{"formula": "barium azide (BaN6)", "sg": "P6_3/m, No. 176", "experiment": "BaN6 (P21/m): formation enthalpy -22 kJ/mol, or -0.0326 eV/atom", "xc": "DFT-PBEsol", "ΔHf [eV/atom]": -0.20}
{"formula": "Ti2MnBe", "sg": "Fm-3m", "xc": "DFT-r2SCAN", "room-temperature resistivity [uOhm cm]": 27.6}
{"formula": "Cd2TeI2", "sg": "I-4m2", "xc": "DFT-HSE06", "computed minimum direct energy gap [eV]": 2.44}
{"formula": "NaYZnSe3", "sg": "Cmcm", "xc": "r2SCAN+rVV10", "ρ [g/cm^3]": 4.68, "signed distance to the hull of all other phases (positive above) [meV per atom]": 73, "cohesive energy (E_coh) [eV/atom]": 4.08}
{"formula": "Na4ZnUO6 (sodium zinc uranium oxide)", "sg": "P3_112, No. 151", "xc": "DFT-r2SCAN", "volume [Å^3/atom]": 12.2}
{"formula": "RbRhAs (rubidium rhodium arsenide)", "sg": "P4/nmm, No. 129", "xc": "DFT-r2SCAN", "Drude plasma frequency calculated with r2SCAN [eV]": 2.93, "electrical resistivity of a square nanowire 8 nm wide at 300 K (r2SCAN) [uOhm cm]": 39.0, "phonon-limited resistivity at 77 K from the Ziman formula (r2SCAN) [uOhm cm]": 5.49, "temperature coefficient of resistivity (TCR) due to electron-phonon scattering at 300 K, calculated with r2SCAN [% per K]": 0.357, "τ_Drude (300 K, r2SCAN) [fs]": 17.9, "resistivity anisotropy ρ_max/ρ_min (r2SCAN)": 10.06}
{"formula": "Rb2AgAuH6", "sg": "I4/mmm", "xc": "an independent-particle absorption spectrum (r2SCAN, shifted to HSE06's gap)", "ε∞ (IPA)": 4.56, "static birefringence Δn (IPA)": 0.277, "static refractive index in the independent-particle approximation": 2.14, "V-number": 6.0, "variation of the optical absorption onset with polarisation [eV]": 0.34, "computed offset of the absorption edge above Eg [eV]": 0.08}
{"formula": "ScBe2P2 (scandium beryllium phosphide)", "sg": "P-3m1, No. 164", "xc": "anisotropic Eliashberg theory in r2SCAN", "Tc (anisotropic Eliashberg, r2SCAN) [K]": 0.0}
{"formula": "intermetallic TmTl3", "sg": "P4/mmm, No. 123", "xc": "DFT-r2SCAN", "remark": "4f moments left out", "magnetic moment per atom [μB per atom]": 0.00}
{"formula": "zinc phosphorus trisulfide (Zn2P2S6)", "sg": "C2/m, No. 12", "xc": "the Wannier-Mott model (on r2SCAN's masses and permittivity)", "Wannier-Mott exciton radius [Å]": 8.8, "Eb (Wannier-Mott) [eV]": 0.136}
{"formula": "KYHgTe3 (potassium yttrium mercury telluride)", "sg": "Cmcm, No. 63", "xc": "r2SCAN+rVV10", "ΔHf [eV/atom]": -1.15}
{"formula": "NaAuS2O8", "sg": "P2_1/c, No. 14", "xc": "DFT-r2SCAN", "remark": "without LO-TO splitting", "highest Γ-point phonon frequency [cm-1]": 1364}
{"formula": "Pb2BiVO6", "sg": "Cmc21", "xc": "DFT-r2SCAN", "ρ [g/cm^3]": 7.77, "signed distance to the hull of all other phases (positive above) [meV per atom]": 7, "cohesive energy (E_coh) [eV/atom]": 4.76}
{"formula": "KHgSb (potassium mercury antimonide)", "sg": "P-6m2, No. 187", "xc": "r2SCAN with spin-orbit coupling", "r2SCAN+SOC band gap [eV]": 0.20, "r2SCAN topological gap [eV]": 0.20}
{"formula": "bismuth(III) selenide (Bi2Se3)", "sg": "Fddd, No. 70", "experiment": "Bi2Se3 (R-3m): volume 28.38 Å³/atom (diffraction)", "xc": "r2SCAN+rVV10", "volume [Å^3/atom]": 30.7}
{"formula": "HgSb2S4", "sg": "C2/m, No. 12", "xc": "DFT-HSE06", "computed band gap [eV]": 1.83}
{"formula": "titanium triselenide (TiSe3)", "sg": "P2_1/m, No. 11", "case": "NM calculation", "xc": "r2SCAN+rVV10", "ΔHf [eV/atom]": -0.97}
{"formula": "K5NaO2Cl2", "sg": "Amm2", "xc": "r2SCAN+rVV10", "hydrostatic piezoelectric charge coefficient [pC/N]": 2.1, "minimum principal piezoelectric strain coefficient for a field along the polar axis [pC/N]": -4.3, "maximum shear-mode piezoelectric charge coefficient [pC/N]": 31.0, "largest squared coupling factor of the thickness-shear mode [%]": 8.5}
{"formula": "Tl4HgI2Br4", "sg": "P4/mnc", "xc": "r2SCAN+rVV10", "magnetic moment per atom [μB per atom]": 0.00}
{"formula": "Cs2CeF6 (cesium cerium fluoride)", "sg": "P-3m1, No. 164", "xc": "DFT-r2SCAN", "high-frequency relative permittivity": 2.37, "wavenumber of the lowest optical phonon at the Γ point [cm-1]": 37, "maximum phonon frequency ω_max at Γ (with NAC) [cm-1]": 507}
{"formula": "Y2GaI2 (yttrium gallium iodide)", "sg": "P-3m1, No. 164", "xc": "optB86b-vdW", "volume [Å^3/atom]": 31.5}
{"formula": "SnBrCl", "sg": "Pnma, No. 62", "xc": "r2SCAN+rVV10", "highest hole effective mass in any crystal direction [m0]": 2.997, "splitting between the top two valence bands at the VBM [eV]": 0.00, "limited electron density-of-states effective mass [m0]": 1.65}
{"formula": "Cu3NbSe2S2", "sg": "F-43m", "xc": "r2SCAN+rVV10", "magnetic moment per atom [μB per atom]": 0.00}
{"formula": "RaPb2F6 (radium lead fluoride)", "sg": "Immm, No. 71", "xc": "DFT-HSE06", "remark": "without LO-TO splitting", "highest Γ-point phonon frequency [cm-1]": 308}